We ran MACE-MPA-0+D3(BJ) (machine-learned potential) on Ga6AsN5 [P31m, #157] (+1.2% (0001) biaxial strain) and found that its volume is 13.2 Å³ per atom. We ran GFN1-xTB (tight binding) on Al3InP4 [Amm2, #38] (Ima2 site ordering) and found that its volume is 22.7 Å³ per atom. When Al3B5N8 [Amm2, #38] (2 GPa) is calculated with r²SCAN+rVV10, the conduction-band effective mass is 0.54 m₀. We ran PBEsol on HfZr2TiSe8 [R3m, #160] (2 GPa) and found that its lattice parameter a is 4.881 Å, its lattice parameter c is 35.16 Å, its mass density is 7.146 g/cc, its mean nearest-neighbour distance is 2.621 Å, its minimum first-shell distance around Se is 2.507 Å and its maximum first-shell Se–neighbour separation r_max is 2.899 Å. When W3Ag [Pm-3m] is calculated with LDA, the ΔE_f is 0.48 eV per atom. When TiO [P-62m] is calculated with MACE-MPA-0 (machine-learned potential), the volume is 10.3 Å³ per atom. As measured, TiO (Fm-3m) has a volume of 9.11 Å³/atom (diffraction). We ran HSEsol on InGa2ScN4 [P3m1, #156] and found that its computed bandgap is 2.19 eV. We ran LDA on Ti2NbVSi8 [Pmm2] (remark: doubtful: it includes the strain energy of another functional's geometry) and found that its ΔE_f is -0.53 eV per atom. When low quartz (SiO2) (+1% strain applied along the [1-100] axis) is calculated with non-SCC DFTB (tight binding), the strain-induced change in total energy is 0.243 meV atom⁻¹ and the longitudinal stress in uniaxial tension (+) or compression (−) is 0.636 GPa. We ran PBEsol on Ba8Bi4OH2 [I4/mmm] and found that its arithmetic mean of the Voigt and Reuss shear moduli is 20.43 GPa, its E_Hill is 50.99 GPa, its elastic stiffness coefficient c11 is 65.67 GPa, its elastic stiffness coefficient c12 is 19.43 GPa and its elastic stiffness coefficient c13 is 16.70 GPa. We ran r²SCAN+D3(BJ) on NbSSe [P63mc, #186] (1 GPa) and found that its mean density of states in a window of roughly ±0.2 eV centred on E_F is 0.918 states/eV per atom. When 1T-ZrTe2 is calculated with LDA, the ΔE_f is -0.91 eV per atom. In the lab, it shows a formation enthalpy of -294.1 kJ/mol (powder, 298.15 K, fluorine combustion calorimetry). When Co3Ni2Si10 [R-3m, #166] is calculated with MACE-MPA-0 (machine-learned potential), the volume is 13.1 Å³ per atom. We ran PBEsol on KSe3Cl [R3m, #160] (remark: doubtful) and found that its m_h* (harmonic average over directions) is 1.573 m₀. We ran LDA on GdPt2 [Fd-3m, #227] and found that its mean density of states in a window of roughly ±0.2 eV centred on E_F is 0.529 states/eV per atom and its highest spin moment of any atom is 6.869 Bohr magnetons. We ran GFN1-xTB (tight binding) on wurtzite SiGe (+4.5% (0001) biaxial strain) and found that its volume is 24.8 Å³ per atom. When Y2InAlN4 [P3m1, #156] is calculated with PBEsol (remark: doubtful), the ε(0) is 13.5. When Co5Ge2Si3 [P4/mmm, #123] (+0.75% (001) biaxial strain) is calculated with PBEsol, the relative change in the (001) interplanar spacing is -0.995 %. When HfZrO4 [Pc] (on the lattice of HfTiO4) is calculated with PBEsol, the m_h* (harmonic average over directions) is 1.259 m₀. We ran PBE+D4 on β-CuCl and found that its volume is 19.4 Å³ per atom. In experiments on it, the volume is 21.25 Å³/atom (diffraction). We ran PBEsol on Cu2AlGaO4 [P-3m1, #164] and found that its wavenumber of the lowest-lying optical phonon at the Brillouin zone centre (negative if imaginary) is 60.97 cm⁻¹, its orientationally averaged electronic relative permittivity ε_r,∞ is 5.787, its long-wavelength index of refraction (isotropic average) is 2.406 and its double refraction (n_e − n_o) is -0.319. When CuAu-ordered AgInSe2 (-1.5% (110) biaxial strain) is calculated with MACE-MPA-0+D3(BJ) (machine-learned potential) (remark: without LO-TO splitting), the ω_max(Γ) is 197 cm⁻¹. When unstrained AgInSe2 (I-42d) is measured, the highest zone-centre phonon is 219 cm⁻¹ (single crystal, polarised far-infrared reflectivity at room temperature). When Fe3Co2Pt7 [P-4m2, #115] is calculated with MACE-MPA-0 (machine-learned potential), the arithmetic mean of the Voigt and Reuss shear moduli is 103.2 GPa, the E_Hill is 270.5 GPa, the elastic stiffness coefficient c11 is 334.9 GPa, the elastic stiffness coefficient c12 is 190.8 GPa, the elastic stiffness coefficient c13 is 187.8 GPa and the elastic stiffness coefficient c33 is 344.1 GPa. When LiAlH4 [P-43m, #215] (+1.5% (110) biaxial strain) is calculated with PBE, the strain-induced change in total energy is 0.643 meV atom⁻¹ and the average in-plane stress (tensile positive) is 0.611 GPa.